HfTi3C2 in P-3m1 / r2SCAN meta-GGA / G: 51 GPa / elastic modulus: 137 GPa
Fe1 Mg4 O5 in C2/m, No. 12 / r²SCAN+U / volume: 9.5 Å3/atom
Zr4TaAl3 in I4/mcm / the RPA on the bulk modulus (on r²SCAN's orbitals) / bulk modulus K calculated within the RPA: 120.5 GPa
As1 Sb3 Te3 in R3m, No. 160 / r2SCAN meta-GGA / density ρ: 6.21 g cm⁻³ / E_hull (compound itself excluded from the hull): 33 meV atom⁻¹ / cohesive energy: 2.53 eV atom⁻¹
Ni1 O4 V1 in C2/c, No. 15 / r²SCAN+U (remark: the magnetic order is undecided) / highest magnetic moment on any atom: 1.07 Bohr magnetons / μ_0M_s: 0.17 T / energy by which FM order is favored over the best competing order: 1 meV per magnetic atom
Ag1 Al1 O8 S2 in C2/m, No. 12 / r²SCAN+rVV10 / volume: 11.7 Å3/atom
orthorhombic iron(II) disulfide / r2SCAN meta-GGA / compression modulus: 155 GPa [experiment: bulk modulus = 146.5 GPa (powder, high-pressure X-ray diffraction)]
disodium oxide (Na2O) in Fm-3m, No. 225 / r2SCAN meta-GGA / volume: 13.7 Å3/atom [experiment: volume = 14.25 Å³/atom (diffraction)]
α-copper(II) orthovanadate / r²SCAN+U / G: 34 GPa / elastic modulus: 90 GPa
sodium orthothioborate (Na3BS3) in C2/c, No. 15 / r²SCAN+rVV10 / ΔHf: -1.13 eV atom⁻¹
Au2 In2 Sr1 in Pnma, No. 62 / DFT (PBEsol) / magnetic moment: 0.00 μB per atom
Fe1 Nb4 P1 in I422, No. 97, (321) slab / r2SCAN meta-GGA / surface energy per unit area: 2.53 J m⁻²
Ag2 Cd1 Si1 Te4 in I-42m, No. 121 / r2SCAN meta-GGA / G: 15 GPa / elastic modulus: 39 GPa
In1 N1 Ti2 in P63/mmc, No. 194, (10-10) slab / r2SCAN meta-GGA / workfunction: 3.86 eV
Fe5 Ge2 in R-3m, No. 166, (01-18) slab / r²SCAN+rVV10 / surface energy per unit area: 1.95 J m⁻²
zinc telluride (ZnTe) / AFQMC on cohesion (with the RPA's size correction) / AFQMC cohesive energy: 2.47 eV atom⁻¹ / relative correlation contribution to the cohesive energy: 45.7 % [experiment: cohesive energy = 2.36 eV per atom]
cobalt indate (CoIn2O4) in Fd-3m, No. 227 / r²SCAN+U / density ρ: 6.54 g cm⁻³ / E_hull (compound itself excluded from the hull): 30 meV atom⁻¹
CaCrF6 in R-3 / r²SCAN+U (remark: the magnetic order is undecided) / magnetic moment: 0.25 μB per atom
perovskite KZnF3 in Pm-3m / r2SCAN meta-GGA / compression modulus: 85 GPa [experiment: bulk modulus = 77.6 GPa (from measured elastic constants)]
Ba3 Ca1 O4 in Amm2, No. 38 / diffusion Monte Carlo on cohesion (with LDA's fixed nodes) / cohesive energy E_coh from diffusion quantum Monte Carlo: 5.06 eV atom⁻¹
S3 Sb1 Sc1 in Pnma, No. 62 / r²SCAN+rVV10 / density ρ: 3.80 g cm⁻³ / E_hull (compound itself excluded from the hull): 1 meV atom⁻¹ / cohesive energy: 4.51 eV atom⁻¹
Au3 Pd4 Y1 in Pmma, No. 51 / revTPSS / ΔHf: -0.46 eV atom⁻¹
Cd2 Cu1 Ga1 Te4 in I-42m, No. 121 / r²SCAN+rVV10 / volume: 30.6 Å3/atom
Co1 Ge4 Mn3 in R3, No. 146 / r2SCAN meta-GGA / magnetic moment: 1.05 μB per atom
O8 Si2 V3 in Cmce, No. 64 / HSE06 hybrid DFT / ΔHf: -2.77 eV atom⁻¹
Ba1 F5 In1 in C2/c, No. 15 / r2SCAN meta-GGA / ΔHf: -3.44 eV atom⁻¹
ScFe6Sn6 in P6/mmm / r2SCAN meta-GGA / density ρ: 8.16 g cm⁻³ / E_hull (compound itself excluded from the hull): 51 meV atom⁻¹ / cohesive energy: 4.03 eV atom⁻¹ / density of states at the Fermi energy: 0.45 per eV per atom
V3W2 in P42/mnm / r2SCAN meta-GGA / density ρ: 11.92 g cm⁻³ / E_hull (compound itself excluded from the hull): 71 meV atom⁻¹ / cohesive energy: 5.99 eV atom⁻¹ / density of states at the Fermi energy: 0.79 per eV per atom
Ca2PtSi2 in Immm / r2SCAN meta-GGA / volume: 20.2 Å3/atom
Cu1 In2 Li1 S4 in I-4, No. 82 / AFQMC on cohesion (with the RPA's size correction) / AFQMC cohesive energy: 3.72 eV atom⁻¹ / relative correlation contribution to the cohesive energy: 39.9 %
B3 Ca4 Li1 N6 in Im-3m, No. 229 / HSE06 hybrid DFT / calculated minimum vertical gap between the valence and conduction bands: 4.19 eV
Ba3Gd2O7 in I4/mmm / r2SCAN meta-GGA / calculated band gap: 0.00 eV